Computed values

Task: estimate the DFT (r2SCAN) result for Al substituting for Ge (next to 6 Fe and 3 Mn) in MnFeGe [P31m] (1 in 9).
Answer: N(E) within ~0.4 eV of EF 0.557 states/eV per atom, near-EF spin polarization -61.90 %, total magnetic moment per cell 47.9 μB and highest spin magnetic moment among all atomic sites 3.444 μB

Q: What does LDA (VWN) give for the point defect Cd_Ag in ScPd2Ag [P4/mmm, no. 123] (1 out of 8)?
A: The N(E) within ~0.4 eV of EF is 0.672 states/eV per atom.

Q: What does PET-OMat-S (machine-learned potential) give for Ir4CuNi3 [Fmm2]?
A: The GH is 94.69 GPa, the E_VRH is 252.1 GPa, the Γ-point frequency of the computational cell's topmost phonon branch is 247.8 cm-1, the mixing energy relative to IrNi and IrCu in the Pmmn structure is 9.465 meV per atom, the VRH Poisson's ratio is 0.331 and the longitudinal sound speed in the polycrystalline material is 4.824 km/s.

Task: estimate the DFT (LDA) result for a neutral C interstitial in ScCu2Zn10 [P-1] (26-atom cell).
Answer: N(E) within ~0.4 eV of EF 0.303 states/eV per atom

Q: What does DFT (PBEsol) give for Pd substituting for B (site 2 of 4) in B3Si [Imma] (1 in 24)?
A: The theoretical largest energy gap near the Fermi level is 0.251 eV and the theoretical energy gap between occupied and unoccupied states is 0.000 eV.
Measurements on undoped B3Si (Imma) find a band gap of 2.0 eV (diffuse reflectance).

Task: estimate the rSCAN result for Co6BSnPb [F-43m, no. 216].
Answer: N(E) within ~0.4 eV of EF 0.796 states/eV per atom, near-EF spin polarization -59.15 % and highest spin magnetic moment among all atomic sites 1.604 μB

Task: estimate the vdW-DF2 result for Na substituting for Zr in Sc3Zr [P-6m2] (1 in 9) (remark: doubtful: it includes the strain energy of another functional's geometry).
Answer: ΔE_sub 1.14 eV

Task: estimate the r2SCAN+rVV10 result for the point defect Rh_Lu in LuVO4 [C2/c, no. 15] (1 out of 4).
Answer: total magnetic moment per cell 4 μB and highest spin magnetic moment among all atomic sites 2.653 μB